compound; symmetry; system; functional; remark; result; measured
hexagonal YbRe₂; No. 194; -; DFT (r2SCAN); -; mean atomic volume 18.0 Å3/atom; -
LaBr2; I4/mmm; -; DFT (PBE); -; E_form -1.81 eV/atom; -
NiCl2; Fd-3m; -; r2SCAN+U; -; "max. atomic moment 1.67 μ_B; magnetisation μ0M 0.38 T; FM stabilisation energy against the most favourable competing order 4.1 meV per magnetic atom"; NiCl2 (R-3m): ordered moment = 2.11 μB (for Ni)
tetragonal Tc₃Al; No. 123; -; DFT (r2SCAN); -; "shear elastic modulus 90 GPa; E-modulus 242 GPa"; -
ferrielectric CIPS; -; -; DFT (r2SCAN); -; mean atomic volume 22.1 Å3/atom; -
cubic Cs₂CuInBr₆; No. 225; -; PBE0; -; "calculated lowest direct bandgap 1.40 eV; density 4.78 g cm⁻³"; -
cubic AcCuO₃; No. 221; -; r2SCAN linear response, mean field; -; Néel temperature in the mean-field approximation (linear response) 739 K; -
theta-alumina; -; -; DFT (r2SCAN); -; "shear elastic modulus 113 GPa; E-modulus 287 GPa"; "Al2O3 (phase not stated): Young's modulus = 380 GPa (fiber); Al2O3 (α (corundum), R-3c): shear modulus = 159 GPa (ceramic, 99.9% pure)"
TlAlI4; I-4; -; r2SCAN+rVV10; -; E_form -0.75 eV/atom; -
rhombohedral Li₄Mn₃O₈; No. 166; -; PBEsol+DMFT at 600 K; -; proportion of states on the magnetic ions at that gap's poorer edge 66 %; -
orthorhombic BaAl₄S₇; No. 31; -; r2SCANh; -; E_form -1.57 eV/atom; -
double perovskite La₂ZnPtO₆; -; gap: HSE06, wavelength: 589, thickness: 500; r2SCAN with independent particles and HSE06's gap, at long wavelengths; -; "index of refraction n(λ → ∞) at the independent-particle level 2.29; static birefringence Δn (IPA) 0.025"; -
monoclinic lithium iron sulfide (Li₂FeS₂); No. 7; -; DFT (r2SCAN); -; "density 2.55 g cm⁻³; energy above the lowest-energy combination of other phases 58 meV/atom; E_coh 3.81 eV/atom"; -
orthorhombic rubidium sulfide (Rb₂S); No. 57; -; DFT (r2SCAN); -; magnetic moment per atom 0.00 μB/atom; -
monoclinic Cu₂Mn₃O₈; No. 12; -; DFT (PBE); -; mean atomic volume 10.3 Å3/atom; volume = 10.04 Å³/atom (diffraction)
rhombohedral BiFe(BO₃)₂; No. 148; -; r2SCAN+U; -; "density 5.85 g cm⁻³; energy above the lowest-energy combination of other phases 11 meV/atom"; -
tetragonal MnTaN; No. 129; -; DFT (r2SCAN); -; "density 11.95 g cm⁻³; energy above the lowest-energy combination of other phases 130 meV/atom; E_coh 6.10 eV/atom; density of states at the Fermi level 0.45 per eV per atom"; -
hexagonal GdRh₆Zn₃; No. 191; -; DFT (r2SCAN); -; mean atomic volume 16.0 Å3/atom; -
cotunnite-type ZrO2; Pnma; -; hybrid DFT (HSE06); -; calculated energy gap 4.44 eV; ZrO2 (phase not stated): band gap = 5.8 eV (gate oxide)
tetragonal BiOI; P4/nmm; -; hybrid DFT (HSE06); -; "calculated lowest direct bandgap 2.60 eV; calculated fundamental gap including spin–orbit effects 1.87 eV"; smallest direct gap = 1.94 eV (298 K, optical absorption), band gap = 1.77 eV
trigonal GdTa₃O₉; No. 150; -; DFT (PBE); -; magnetic moment per atom 0.54 μB/atom; -
orthorhombic sulfur dioxide (SO₂); No. 41; -; rev-vdW-DF2; -; magnetic moment per atom 0.00 μB/atom; -
tetragonal ScHfW₆N₂; No. 99; -; DFT (r2SCAN); the magnetic order is undecided; magnetic moment per atom 0.05 μB/atom; -
rhombohedral potassium tricyanomethanide (KC₄N₃); No. 160; -; hybrid DFT (HSE06); -; calculated energy gap 3.03 eV; -
tetragonal Rb₂CuSbBr₆; No. 87; -; HSEsol; -; magnetic moment per atom 0.00 μB/atom; -
orthorhombic LiBaMn₂As₃; No. 25; -; DFT (r2SCAN); -; "max. atomic moment 4.05 μ_B; magnetisation μ0M 0.58 T; absolute value of the spin polarization at EF 100 %; FM stabilisation energy against the most favourable competing order 30.4 meV per magnetic atom"; -
Pb3Zn2F10; Immm; no spin; DFT (r2SCAN); -; "density 6.97 g cm⁻³; E_coh 3.82 eV/atom"; -
LiVI3; R3c; -; DFT (r2SCAN); -; E_form -1.00 eV/atom; -
LiLuSiO4; Pnma; -; the Bethe-Salpeter equation (on r2SCAN's bands); -; "Bethe-Salpeter binding energy Eb of the first singlet exciton 1.195 eV; energy of the first non-dark singlet exciton relative to the lowest singlet 0.000 meV"; -
orthorhombic SrNb₂O₄; No. 26; -; DFT (PBE); -; E_form -2.62 eV/atom; -
Mo2O5; Fddd; -; r2SCAN+U; -; "maximum altermagnetic splitting ΔE_max 1.51 eV; average altermagnetic spin splitting 0.581 eV; energy gain of the most stable altermagnetic configuration over the lowest non-altermagnetic one 2.8 meV per magnetic atom"; -
monoclinic Rb₃Pd₂Sc₃Se₁₀; No. 12; spin-unpolarized; r2SCAN+rVV10; -; E_form -1.30 eV/atom; -